First-principles data

monoclinic In4TeSeS2 (Cm)
functional: PBE+D3(BJ)
formation energy: -0.47 eV/atom

monoclinic Hg8Cd2S8TeSe (Pm)
functional: GGA-PBEsol
formation energy: -0.25 eV/atom

rhombohedral AlZnScO4 (R3m)
functional: r²SCAN
formation energy: -3.01 eV/atom

trigonal ZnCdMgO3 (P3m1)
functional: GGA-PBEsol
formation energy: -1.70 eV/atom

tetragonal AgAl3Co8Ta4 (I4/mmm)
functional: PET-OMat-S (machine-learned potential)
formation energy: -0.24 eV/atom

orthorhombic NiTiGeSi (Pmn2_1)
functional: GGA-PBE
remark: doubtful: it includes the strain energy of another functional's geometry
formation energy: -0.36 eV/atom

orthorhombic RuB2
functional: GGA-PBEsol
formation energy: -0.32 eV/atom

trigonal YBr (P-3m1), atomically thin sheet, 1 layer
functional: PET-OMat-S (machine-learned potential)
remark: doubtful: it includes the strain energy of another functional's geometry
formation energy: -1.32 eV/atom

cubic NiS (Fm-3m)
functional: PET-OMat-S (machine-learned potential)
formation energy: -0.20 eV/atom
experiment: NiS (phase not stated): formation enthalpy = -20.4 kcal/mol (291 K, precipitated solid)

monoclinic ordered Ge0.25Si0.75 (P2/m)
functional: GGA-PBEsol
formation energy: 0.02 eV/atom

Mg2SiGeN4 (Pc)
functional: PET-OMat-S (machine-learned potential)
formation energy: -0.93 eV/atom

orthorhombic PtSi (Pnma)
functional: GGA-PBE
remark: doubtful: it includes the strain energy of another functional's geometry
formation energy: -0.63 eV/atom
experiment: formation enthalpy = -0.62 eV/atom (298.15 K)